{"compound": "Mg4ZrGeO8", "space_group": "C2/m, monoclinic", "method": "rigid-ion Morse (force field)", "bulk modulus [GPa]": 151}
{"compound": "Co2PtNiSi4", "space_group": "Pm, monoclinic", "system": "P = 4.5 GPa", "method": "DFT-PBEsol", "density of states within about 0.2 eV of the Fermi level [states/eV per atom]": 0.292}
{"compound": "Ga5AlP6", "space_group": "Cm", "system": "+4.5% biaxial strain in the (001) plane", "method": "DFT-PBEsol", "hole mass (harmonic mean over directions) [m_e]": 0.275, "energy relative to the unstrained cell [meV/atom]": 37.04, "mean in-plane stress, positive in tension [GPa]": 6.288}
{"compound": "polar orthorhombic ZrO2", "method": "DFT-PBEsol", "lattice constant a [Å]": 5.258, "lattice constant b [Å]": 5.054, "lattice constant c [Å]": 5.074, "density [g/cm³]": 6.070, "mean distance to the nearest neighbour [Å]": 2.068, "observed": "a = 5.26, b = 5.068, c = 5.077 Å (diffraction, on the paper's own axes); ZrO2 (phase not stated): density = 6.1 g/cm³ (structural zirconia ceramic)"}